First-principles data

3R-MoSe2 (space group R3m), S substituting for Se (site 2 of 2), 1 in 24
functional: DFT (LDA)
calculated widest band gap in the vicinity of the Fermi level: 0.830 eV
calculated E_LUMO − E_HOMO: 0.830 eV
observed: MoSe2 (R3m): optical gap 1.54 eV (nanostructure, 1 layer, photoluminescence)

Fe2CoPt2Ni3 (space group C2/m)
functional: DFT (r2SCAN)
net spin moment: 1.4 μ_B/atom